Sr8Fe8O23 (I4/mmm): theory against experiment

Volume. In the lab it is 11.79 Å³/atom (diffraction). Calculations give 11.64 Å³/atom with r2SCAN, 11.8 Å³/atom with r²SCAN+U and 11.68 Å³/atom with HSE06.